## Ge2 Si2 V1 W1 (space group Amm2, no. 38)
GGA-PBE results
density of states within about 0.4 eV of the Fermi level: 0.352 states/eV per atom

## silicon disulfide (SiS2) (space group P42/nmc, no. 137), two-dimensional (2D) nanosheet, 2-layer stack
r2SCAN+D3(BJ) results
mean distance to the nearest neighbour: 2.145 Å
height between the outermost atoms: 8.222 Å
mean spacing of the layers: 5.546 Å

## SnGe3Si2N8 (space group Pm), neutral Sn-on-Si antisite (site 1 of 2), 28-atom cell
HSE06@PBE results
calculated widest gap near the Fermi level: 3.477 eV
calculated gap between filled and empty levels: 3.477 eV

## tantalum disulfide (TaS2) (space group R-3m, no. 166), two-dimensional (2D) nanosheet, 1L
LDA results
work function: 5.31 eV
experiment: TaS2 (P63/mmc): work function 5.6 eV

## Al8 In1 N12 Sc1 Y2 (space group Cm, no. 8)
GGA-PBE results
hole mass (harmonic mean over directions): 1.485 m_e

## hexagonal PtSn, Ag atom occupying a Pt lattice site, Ag doping level: 6.25%
r²SCAN results
density of states within about 0.4 eV of the Fermi level: 0.365 states/eV per atom

## diamond cubic Si (space group Fd-3m), (110) surface, 11.5 Å film, hydrogen-capped
GGA-PBEsol results
distance between the film's outermost nuclei other than H: 9.579 Å
shortest distance between two atoms other than H: 2.345 Å

## Ge1 Sb4 Sn1 Te8 (space group P2/m, no. 10), two-dimensional (2D) nanosheet, 1L
LDA results
electron affinity: 4.49 eV

## vanadium cobalt silicide (VCoSi), film, in (110) orientation,, film thickness ~12 Å, plane indexed on the ordered lattice, Ga replacing the outermost Si atoms
GGA-PBE results
density of states within about 0.2 eV of the Fermi level: 0.563 states/eV per atom
spin polarisation near the Fermi level: 24.54 %
largest spin moment on one atom: 1.230 μB

## zinc-blende copper iodide
WC results
volume: 26.3 Å³/atom
experiment: volume 29.08 Å³/atom (diffraction)

## wurtzite GaN (space group P63mc)
MACE-MPA-0 (machine-learned potential) results
energy of formation: -0.54 eV/atom
experiment: formation enthalpy -130 kJ/mol, or -0.67 eV per atom (a quantity whose measured values have been debated)

## Al3 P1 Sb2 (space group Cm, no. 8)
GGA-PBEsol results
remark: doubtful: it includes the strain energy of another functional's geometry
energy of formation: -0.23 eV/atom

## CaCl2-type titanium dioxide, N atom occupying an O lattice site, -1.5% biaxial strain in the (100) plane, 1/32 doping
GGA-PBE results
lattice constant a: 4.574 Å
lattice constant b: 4.746 Å
lattice constant c: 2.919 Å
mean distance from the doped site to its 3 nearest neighbours: 2.011 Å
change in volume per atom: 0.356 %

## CrO3 (space group Ama2), N substituting for O (site 1 of 3), 4.17% N
PBE+D3(BJ) results
net spin moment of the cell: 1.002 μB

## yttrium nitride (YN), film, in (001) orientation,, about 12 Å thick, with lutetium in place of the outermost yttrium
LDA results
work function: 3.85 eV

## indium gallium selenide (In2GaSe4), neutral Se-site vacancy (next to 1 Ga) in a sheet, 28-atom host supercell
GGA-PBEsol results
remark: doubtful
work function: 4.20 eV